Simulation summary

compound & experiment & theory & average volume per atom [Å³/atom] \\
\hline
fcc Au & volume = 16.88 Å³/atom (293 K, diffraction) & r2SCAN meta-GGA & 17.5 \\